First-principles data

Ba3SSe2 (P-3m1)
functional: MACE-MPA-0+D3(BJ) (machine-learned potential)
compression modulus: 44 GPa

Al2BiSbO8 (Cmmm)
functional: PBEsol
remark: without LO-TO splitting
highest optical phonon frequency at Γ: 756 1/cm

SrThBr6 (R-3)
functional: HSE06
calculated band gap: 5.46 eV

LaTaSi (P4/nmm), on the lattice of LaZrSi
functional: r2SCAN
remark: doubtful: the average over energy may be far from the value at the Fermi level itself, and can even change the other way
density of states within about 0.2 eV of the Fermi energy: 0.817 states/eV per atom

As5P3 (P3m1)
functional: rVV10
frequency of the lowest Γ-point optical mode (negative values denote imaginary frequencies): 77.43 1/cm

ScPtGa (P-62m)
functional: HISS+SOC
density of states within about 0.2 eV of the Fermi energy: 0.432 states/eV per atom

Mo6CuAl (Pm-3)
functional: r2SCAN
ρ(300 K): 65.4 uOhm cm

VRuRhPt (Pmmm)
functional: PET-OMAD-S (machine-learned potential)
E_f: -0.37 eV atom⁻¹

MgZnO2 (I-42d)
functional: TPSSh
calculated band gap: 2.97 eV
lab value: Mg0.5Zn0.5O (alloy): band gap = 4.5 eV (film)

CdPtNiZn (I-4m2)
functional: AM05
atomic volume: 14.3 Å3/atom

Sr2CaSnTeSe3 (Pm)
functional: PBEsol
one-third of the trace of the high-frequency dielectric tensor: 7.645
n_avg (long-wavelength limit, mean over directions): 2.765

Ta2TiSi2C5 (P3m1), (11-20)-plane biaxial strain: -4.5%
functional: PBEsol
density of states within about 0.2 eV of the Fermi energy: 0.244 states/eV per atom
strain energy per atom: 53.42 meV atom⁻¹
average in-plane stress (σ_xx + σ_yy)/2 (tensile > 0): -13.40 GPa

Cs5AuO2Se (P4/mmm)
functional: r2SCAN
remark: without LO-TO splitting
highest optical phonon frequency at Γ: 578 1/cm

LaPt2Al2B (P4/mmm)
functional: PBEsol
atomic volume: 17.3 Å3/atom

AgGaC4N4 (P-43m)
functional: PET-OMat-S (machine-learned potential)
E_f: 0.31 eV atom⁻¹

MgZnGeS4 (I-4)
functional: r2SCAN
low-frequency dielectric constant: 7.9

CuIrNi2Al4 (Pmm2)
functional: PBEsol
remark: doubtful: the k-mesh, or the interpolation on it, may be too coarse
density of states within about 0.2 eV of the Fermi energy: 0.288 states/eV per atom

Ta2WSiC4 (P3m1), (0001)-plane biaxial strain: +0.8%
functional: PBEsol
density of states within about 0.2 eV of the Fermi energy: 0.495 states/eV per atom
strain energy per atom: 1.648 meV atom⁻¹
average in-plane stress (σ_xx + σ_yy)/2 (tensile > 0): 2.423 GPa

Ti3Se2S4 (C2/m), under 1 GPa
functional: r2SCAN+D3(BJ)
longest Se bond length in the first coordination shell: 2.542 Å
volume change: -2.788 %

stishovite (SiO2) (P42/mnm)
functional: HSE06
calculated direct gap E_g,dir: 7.645 eV
lab value: optical gap = 8.75 eV (single crystal, 290 K, optical absorption threshold)

Ge3Sn6C (R3m), at 1.5 GPa
functional: PBEsol
atomic volume: 26.5 Å3/atom

Cs4BeBi2 (R-3m)
functional: r2SCAN+SOC
atomic volume: 53.1 Å3/atom

CsHgInBr6 (P312)
functional: PBEsol
remark: doubtful
harmonic mean of the directional hole effective masses: 3.222 mₑ

GeZr2S3Se3 (P3m1), (10-10)-plane biaxial strain: -1.5%
functional: HSE06
calculated band gap: 0.50 eV